Calculated properties

With r2SCAN, we obtain for Al4Ni2Mn (#166) a formation energy per atom of -0.53 eV per atom. With r2SCAN, we obtain for Ta3S5 (#1) a formation energy per atom of -1.24 eV per atom. With r²SCAN+U, we obtain for MoCoSr2O6 (#2) a formation energy per atom of -2.50 eV per atom. Experimentally, MoCoSr2O6 (I4/m) has a formation enthalpy of -2423 kJ/mol (powder, 298.15 K, drop solution calorimetry). With r2SCAN, we obtain for Cu4CaAs2 (#166) a formation energy per atom of -0.41 eV per atom. Calculations on IrSm2K2O7 (#167) with r2SCAN yield a formation energy per atom of -2.32 eV per atom. With r2SCAN, we obtain for wurtz-kesterite SnCoLi2S4 a formation energy per atom of -0.92 eV per atom. With r2SCAN, we obtain for Ta2Mg2O7 (#2) a formation energy per atom of -3.08 eV per atom. With r2SCAN, we obtain for ScAgCaF6 (#102) a formation energy per atom of -3.53 eV per atom. Calculations on Bi2Ba3O8 (#166) with r2SCAN yield a formation energy per atom of -1.92 eV per atom. Calculations on ZnMg2S3 (#9) with r2SCAN yield a formation energy per atom of -1.41 eV per atom. With r2SCAN, we obtain for V2BaSiO8 (#147) a formation energy per atom of -2.85 eV per atom. Calculations on Hg2CuBSe4 (#82) with r2SCAN yield a formation energy per atom of -0.21 eV per atom. Calculations on Rb2Sr2C3O9 (#199) with r2SCAN yield a formation energy per atom of -2.25 eV per atom. With r²SCAN+U, we obtain for double perovskite ReMnCa2O6 (#14) a formation energy per atom of -2.59 eV per atom. With r²SCAN+rVV10, we obtain for C4H12BKO12Sr (P1) a formation energy per atom of -1.37 eV per atom. Calculations on MnCs3O3 (#2) with r2SCAN yield a formation energy per atom of -1.65 eV per atom. Calculations on perovskite rubidium calcium hydride with r2SCAN yield a formation energy per atom of -0.50 eV per atom. Calculations on NdRbSe2 (#166) with r²SCAN+rVV10 yield a formation energy per atom of -2.02 eV per atom. With r2SCAN, we obtain for Bi2PrO4I (#123) a formation energy per atom of -2.02 eV per atom. With r²SCAN+rVV10, we obtain for Ba2SiSe4 (#11) a formation energy per atom of -1.72 eV per atom. With r²SCAN+rVV10, we obtain for AgMg2InSe4 (Cm) a formation energy per atom of -0.95 eV per atom. With r²SCAN+rVV10, we obtain for ScSbS3 (#11) a formation energy per atom of -1.22 eV per atom. Calculations on NpNaF4 (#141) with r2SCAN yield a formation energy per atom of -3.75 eV per atom. Calculations on Sr6TiO8 (Fm-3m) with r2SCAN yield a formation energy per atom of -3.07 eV per atom. With r2SCAN, we obtain for Ti2Ba3O6 (#139) a formation energy per atom of -3.09 eV per atom. Calculations on Mn2PrBaO5 (#123) with r2SCAN yield a formation energy per atom of -2.77 eV per atom. With r2SCAN, we obtain for ZrAl2Y2Ba5O13 (#194) a formation energy per atom of -3.39 eV per atom. Calculations on Mg4B6O12Se (#217) with r2SCAN yield a formation energy per atom of -2.65 eV per atom. With r²SCAN+U, we obtain for BaMo2O16P4 (#14) a formation energy per atom of -2.49 eV per atom. Calculations on Ca2VWO6 (P21/c) with r²SCAN+U yield a formation energy per atom of -2.85 eV per atom. Calculations on RuAsTe (P21/c) with r2SCAN yield a formation energy per atom of -0.47 eV per atom. Calculations on La2MgCoO6 (R-3) with r²SCAN+U yield a formation energy per atom of -2.88 eV per atom.